{"formula": "XeF2", "sg": "I4/mmm", "case": "+0.75% uniaxial strain along [001]", "xc": "r²SCAN+D3(BJ)", "volume [Å³ per atom]": 21.0}
{"formula": "dibarium germanate", "sg": "I4/mmm", "xc": "vdW-DF-C09", "volume [Å³ per atom]": 14.9}
{"formula": "WV2CrN4", "sg": "P-6m2", "case": "-1.5% [0001] uniaxial strain", "xc": "PET-OMat-S (machine-learned potential)", "volume [Å³ per atom]": 8.9}
{"formula": "Ga4V8BC3", "sg": "R3m", "xc": "PET-MAD-S 1.6 (machine-learned potential)", "volume [Å³ per atom]": 11.9}
{"formula": "Mg3SnPb2As3Sb3", "sg": "Cm", "xc": "SG4", "volume [Å³ per atom]": 31.0}
{"formula": "Be2Hg2MgS5", "sg": "I-4m2", "xc": "r2SCAN meta-GGA", "volume [Å³ per atom]": 20.2}
{"formula": "GeClF3", "sg": "Cmc21", "case": "P = 3 GPa", "xc": "rVV10", "volume [Å³ per atom]": 15.6}
{"formula": "chalcopyrite silver selenogallate", "xc": "DFT (PBEsol)", "volume [Å³ per atom]": 24.5, "lab value": "volume = 24.26 Å³/atom (diffraction)"}